Simulation summary

In the lab, bulk MgF2 (P42/mnm) shows a band gap of 12.0 eV. At the HSE06@PBE level, the (100) facet of rutile MgF₂ (thickness t = 11.7 Å) shows a theoretical lowest direct band-gap energy E_dir of 8.731 eV.
According to HSE06@PBE, SnGeO4 (Cmmm) has a theoretical lowest direct band-gap energy E_dir of 2.802 eV.
At the HSE06@PBE level, the (010) facet of SnGeSi₄ (Imm2, #44) (film thickness: 18.0 Å, termination: H) shows a theoretical lowest direct band-gap energy E_dir of 0.952 eV.
As measured, CsI (B2 (CsCl type), Pm-3m) has a band gap of 6.4 eV (at zero pressure). According to HSE, the (110) facet of CsCl-type CsI (Pm3̄m, #221) (thickness t = 15.9 Å) has a theoretical lowest direct band-gap energy E_dir of 4.428 eV.
Experimentally, LaOBiS2 (P4/nmm) has an optical gap of 1.0 eV (from a Tauc plot that assumes a direct transition, at an unstated temperature, by diffuse reflectance, on a powder). According to LDA, tetragonal LaOBiS₂ has a theoretical lowest direct band-gap energy E_dir of 0.761 eV.
According to revPBE, the (100) facet of Ga₃PAsSb (Imm2, #44) (thickness t = 4.0 Å) has a theoretical lowest direct band-gap energy E_dir of 0.956 eV.
At the HSE06@PBE level, the (100) facet of GeSiO₄ (P4̄2₁m, #113) (thickness t = 6.5 Å) shows a theoretical lowest direct band-gap energy E_dir of 4.911 eV.
According to PBE0+D3(BJ), a sheet of Sc₂F₃Br₃ (R3, #146) (5 layers thick) (remark: doubtful: the step to a band edge, which was taken from another method's bands, may not hold here) has a theoretical lowest direct band-gap energy E_dir of 1.921 eV.
At the GGA-PBE level, the (100) surface of Al2PAs (P-4m2) (9.9 Å film) shows a theoretical lowest direct band-gap energy E_dir of 1.167 eV.
According to HSE06@PBE, the (001) facet of ZrS₂ (P2₁/c, #14) (thickness t = 9.3 Å) has a theoretical lowest direct band-gap energy E_dir of 2.229 eV.
When bulk CuInSe2 (chalcopyrite, I-42d) is measured, the band gap is 0.98 eV. According to GGA-PBE, the (110) facet of alpha-CuInSe₂ (thickness t = 6.1 Å) has a theoretical lowest direct band-gap energy E_dir of 1.057 eV.
According to PBEsol+D3, the (112̄0) facet of MgZnSe₂ (R3m, #160) (thickness t = 8.2 Å) has a theoretical lowest direct band-gap energy E_dir of 2.487 eV.
At the GGA-PBE level, the (112̄0) facet of Cd₅S₃SeTe (R3m, #160) (thickness t = 8.5 Å) shows a theoretical lowest direct band-gap energy E_dir of 1.447 eV.
At the r²SCAN level, chalcopyrite BeSnAs2 (I-42d) shows a theoretical lowest direct band-gap energy E_dir of 1.207 eV.
According to HSE, the (100) surface of Sr2HfZrO6 (I4/m) (5.7 Å film) has a theoretical lowest direct band-gap energy E_dir of 5.142 eV.
According to GGA-PBEsol, the (010) facet of α-HAlO₂ (thickness t = 7.1 Å) has a theoretical lowest direct band-gap energy E_dir of 3.933 eV.